DFT results

MgTaOs2 (space group P4/mmm) was studied in r²SCAN, where its enthalpy of formation equals -0.24 eV/atom.
CsAs$_4$N$_3$O$_6$ (space group P6/mmm, #191) (shear strain of +1.8% between the [1-100] and [11-20] directions) was studied in HSE, where its electron effective mass equals 0.43 m0.
SnPb$_3$MgTe$_5$ (space group R3m, #160) was studied in MACE-MPA-0 (machine-learned potential), where its V/N equals 33.1 Å³/atom.
Within optPBE-vdW, Sn2PtS6 (space group C2/m) (-1.5% biaxial strain in the (001) plane) is found to have a computed band-gap energy of 1.28 eV.
PbSrSSe (space group R3m, #160) was studied in GGA-PBEsol, where its electron effective mass equals 0.22 m0.
Within r²SCAN, In$_7$P$_3$As$_3$Sb (space group Imm2, #44) (shear strain of +2.25% between the [100] and [001] directions) is found to have an average nearest-neighbor distance ⟨d$_{NN}$⟩ of 2.609 Å, a d$_{min}$(As–first shell) of 2.629 Å and a largest As–ligand distance in the first coordination shell of 2.652 Å.
Within LDA, VCu$_2$NaS$_4$ (space group P-42m, #111) (uniaxial strain ε = +2.4% along [110]) is found to have a computed band-gap energy of 0.84 eV.
NiMoNb$_2$ (space group Fm-3m, #225) was studied in HSE (remark: doubtful: the cells may be in different spin or electronic states, so their differences needn't come from the stated change), where its bulk modulus K equals 215 GPa.
PtIrBaO$_6$ (space group P312, #149) (biaxial ε$_∥$ = +0.5%, (0001) plane) was studied in HSE, where its computed band-gap energy equals 1.06 eV.
Within HSE, Al$_5$Sb$_3$Se$_3$ (space group Pmm2, #25) is found to have a largest Se–ligand distance in the first coordination shell of 2.514 Å.
C12H12As2S2 (space group P-1) (at 3 GPa) was studied in HSE12s, where its electron effective mass equals 0.87 m0.
Within GGA-PBEsol, CdHgZn8Se6Te4 (space group C2) is found to have a computed band-gap energy of 0.57 eV.
NiMnGe (space group P6$_3$/mmc, #194) (uudd state) was studied in rVV10, where its magnetic moment equals 0.00 Bohr magnetons per atom.
Rh$_3$Mn$_2$In (space group P4/mmm, #123) was studied in GGA-PBEsol, where its V/N equals 14.3 Å³/atom.
Within rVV10, CO2 (space group Pnma) is found to have a V/N of 14.0 Å³/atom. Experiment gives CO2 (Pa-3) a volume of 14.82 Å³/atom (150 K, diffraction).
Rh2ZnCoBi8 (space group I4/mmm) was studied in PET-OMat-S (machine-learned potential), where its arithmetic mean of the Voigt and Reuss shear moduli equals 19.47 GPa, its Hill-averaged Young's modulus equals 53.22 GPa, its elastic constant C$_{11}$ equals 108.4 GPa, its elastic constant C$_{12}$ equals 45.31 GPa, its elastic constant C$_{13}$ equals 44.81 GPa and its elastic constant C$_{33}$ equals 111.9 GPa.
Y3PSb2 (space group P-3m1) (+1.5% biaxial strain in the (0001) plane, other dimensions held) was studied in r²SCAN, where its D(E) averaged from about 0.2 eV below to about 0.2 eV above E$_F$ equals 0.121 states/eV per atom, its energy difference ΔE with respect to the unstrained lattice equals 6.074 meV/atom and its average of the two in-plane principal stresses (tension taken as positive) equals 2.272 GPa.
Cu1 Ga3 Nd1 (space group I4mm) was studied in rMS-RPBEl, where its enthalpy of formation equals -0.57 eV/atom.
USbAs (space group P4/nmm, #129) was studied in mBEEF, where its V/N equals 22.9 Å³/atom. Experiment gives it a volume of 24.32 Å³/atom (diffraction).
CuNiO2 (space group R-3m) (on the lattice of CuFeO2) was studied in HSE (remark: doubtful: a control may not isolate what it is meant to, or may not be quite as described), where its magnetic moment equals 0.25 Bohr magnetons per atom.
C$_{22}$F$_{14}$ (space group C2/m, #12) (at a pressure of 8 GPa) was studied in LDA, where its computed band-gap energy equals 1.85 eV. In the lab, C22F14 (P21/c) shows an optical gap of 1.78 eV (film, spectroscopic ellipsometry).
tetragonal Ru$_2$Si$_3$ (space group P-4c2, #116) was studied in GGA-PBEsol, where its enthalpy of formation equals -0.67 eV/atom.
YbCsBr$_3$ (space group Pm-3m, #221) was studied in r²SCAN, where its speed of sound (longitudinal, polycrystalline) equals 3.004 km/s, its v$_t$ (polycrystal) equals 1.713 km/s and its Θ$_D$ (elastic) equals 171.7 K.
Within LDA, full-Heusler ZrCo2Ga (space group Fm-3m) (-1% biaxial strain in the (001) plane) is found to have a D(E) averaged from about 0.2 eV below to about 0.2 eV above E$_F$ of 0.769 states/eV per atom, a mean magnitude of the group velocity on the Fermi surface of 2.521 10⁵ m/s, a spin polarization near E$_F$ of 19.07 %, a largest on-site spin moment of 0.341 μ_B, an energy difference ΔE with respect to the unstrained lattice of 1.898 meV/atom and an average of the two in-plane principal stresses (tension taken as positive) of -1.497 GPa.
β-BaB$_2$O$_4$ was studied in LDA, where its computed band-gap energy equals 4.67 eV. Measurements on BaB2O4 (R3c) find a band gap of 6.2 eV (β, single crystal, 298 K, direct).
Nb$_2$Sn$_2$PtS$_{10}$ (space group P-3m1, #164) was studied in SG4, where its computed band-gap energy equals 0.00 eV.
Within SG4, YNiPb2 (space group Cmcm) is found to have a V/N of 23.5 Å³/atom.
Within PET-OMat-S (machine-learned potential), In5P2As3 (space group I-4m2) (remark: without LO-TO splitting) is found to have a top zone-centre optical mode of 296 cm⁻¹.
Within HSE, ordered Si$_{0.5}$Ge$_{0.4}$Sn$_{0.1}$ (space group Imm2, #44) is found to have a largest Si–ligand distance in the first coordination shell of 2.546 Å.
ordered Al$_{0.5}$Ga$_{0.5}$ (space group R-3m, #166) (biaxially strained by -1.5% in the (0001) plane, cell otherwise fixed) was studied in MACE-MPA-0 (machine-learned potential), where its energy difference ΔE with respect to the unstrained lattice equals 4.058 meV/atom and its average of the two in-plane principal stresses (tension taken as positive) equals -2.639 GPa.
BiCu$_2$LaO$_2$Se$_2$ (space group Cmm2, #35) was studied in GGA-PBEsol, where its electron effective mass equals 0.47 m0.
Sn$_3$Cl$_4$Br$_2$ (space group P-3m1, #164) was studied in LDA (VWN), where its computed E$_g$ (direct) equals 2.123 eV.